compound  symmetry  system  functional  volume [Å³ per atom]  experiment
CoCdZn₄O₆  No. 146  -  CHGNet 0.3.0 (machine-learned potential)  13.1  -
4H-Ge  No. 194  +2% isotropic strain within the (0001) plane  PBEsol  23.7  unstrained Ge (Fd-3m): volume 22.64 Å³/atom (298 K, diffraction)
YIn₃N₄  No. 221  -  PBE  13.6  -
GeBiSbTe₄  No. 166  under 2 GPa pressure  rVV10  31.7  -
RuMo₅N₆  No. 164  -  PET-OMat-S (machine-learned potential)  10.0  -
NaBaNbBiO₆  No. 216  under 16 GPa pressure  PBE  13.8  -
Al4Te2SeS  P3m1  +2% uniaxial strain along [1-100]  PET-MAD-S 1.6+D3(BJ) (machine-learned potential)  27.2  -
GeC₅  No. 156  -  r²SCAN  7.7  -
TiVO₄  No. 30  [001] axis strained uniaxially by -1%  PBEsol  9.8  -
hexagonal diamond (C)  -  -  PBEsol  5.7  volume 5.56 Å³/atom (diffraction)
Ta₂NbC₃  No. 15  -  PET-OMat-S (machine-learned potential)  11.3  -
YCu3S3  R-3  -  PBEsol  16.8  -
delta′-Ti2N  I41/amd  -3% biaxial strain in the (001) plane  GFN1-xTB (tight binding)  12.0  unstrained Ti2N (I41/amd): volume 12.58 Å³/atom (diffraction)
ordered As₂S₁.₅Te₁.₅  No. 160  -  r2SCAN+rVV10  24.1  -
ordered InAs₀.₂₅Sb₀.₇₅  No. 38  -  SCAN  33.1  -
zinc-blende GaSb  F-43m  +2% uniaxial strain along [001]  PBEsol  28.8  -